{"formula": "Ba2YTaO6", "sg": "Fm-3m", "xc": "an estimate of Eu²⁺'s light (r²SCAN+U ΔSCF and a learned potential's force constants, scaled to measurement)", "estimated energy of the Eu(II) 5d → 4f emission transition [eV]": 3.00}